CdSiF6 (R-3)
functional: HSE06
calculated smallest direct gap: 7.748 eV
hole eff. mass (directional harmonic avg.): 2.603 m₀

Rb4AlGa3Si2Ge2 (Imm2), +1.6% uniaxial strain along [001]
functional: WC
remark: doubtful: the gap is so narrow that the bands may be crossed or inverted
calculated smallest direct gap: 0.074 eV

Sc3In3GaN7 (R3m), +1% biaxial strain in the (0001) plane
functional: LDA
calculated smallest direct gap: 0.779 eV

AlB3P3As (Pm)
functional: PBEsol
remark: doubtful: the gap is so narrow that the bands may be crossed or inverted
calculated smallest direct gap: 0.400 eV

half-Heusler HfPtGe, +3.6% uniaxial strain along [001]
functional: HSE06
calculated smallest direct gap: 1.736 eV
energy relative to the unstrained structure: 10.28 meV/atom
longitudinal stress in uniaxial tension (+) or compression (−): 4.734 GPa

In2Al2PAs3 (P-4m2), +1% biaxial strain in the (110) plane
functional: PBEsol+D4
calculated smallest direct gap: 0.828 eV

Ga3Al2N4P (Cm)
functional: r2SCAN+SOC
calculated smallest direct gap: 0.939 eV

ordered AlP0.25As0.75 (R3m), at 2 GPa
functional: PBEsol
calculated smallest direct gap: 2.088 eV

Al5AsSb4 (R3m), at 1.5 GPa
functional: r2SCAN
calculated smallest direct gap: 0.860 eV

ordered Si0.5Sn0.5 (I212121)
functional: r2SCAN
calculated smallest direct gap: 0.493 eV

MgIn2Te4 (I-42m)
functional: AM05
calculated smallest direct gap: 0.751 eV

ordered GaTe0.5S0.5 (R3m), at 1 GPa
functional: HSE06+D3(BJ)
calculated smallest direct gap: 1.165 eV

Zn2AlBiO6 (R3), -2% biaxial strain in the (11-20) plane
functional: GLLB-SC
calculated smallest direct gap: 2.471 eV

Ba2SH2 (P-3m1)
functional: HSE06
calculated smallest direct gap: 3.491 eV

GaAl2BAs4 (P3m1)
functional: HSE06
calculated smallest direct gap: 0.752 eV
hole eff. mass (directional harmonic avg.): 0.222 m₀

fluorite-type SrCl2 (Fm-3m), +2.4% biaxial strain in the (111) plane
functional: evGW0@r2SCAN
calculated smallest direct gap: 8.313 eV
measured: unstrained SrCl2 (Fm-3m): band gap 7.5 eV (Cl K and L2)

LiZrPtIn (F-43m)
functional: DD-r2SCANH
calculated smallest direct gap: 2.092 eV

HfTi2SnC4 (P3m1)
functional: TASK
calculated smallest direct gap: 1.405 eV

GaAlBP3 (P3m1), +0.75% biaxial strain in the (0001) plane
functional: AM05
calculated smallest direct gap: 1.059 eV

Ag2AlBSe4 (I-4)
functional: HSE06
calculated smallest direct gap: 2.429 eV

CuInZrSe3 (P21/m)
functional: r2SCAN0
calculated smallest direct gap: 1.631 eV

chalcopyrite-type ZnGeP2
functional: HSE06
calculated smallest direct gap: 2.061 eV
measured: smallest direct gap 2.34 eV (chalcopyrite, 298 K, at Gamma)

PtPdSe4 (P21/c), +1.5% biaxial strain in the (001) plane
functional: HSE06
calculated smallest direct gap: 1.379 eV

CaSnO3 (Cmcm), -1% uniaxial strain along [100]
functional: HSE06
calculated smallest direct gap: 4.435 eV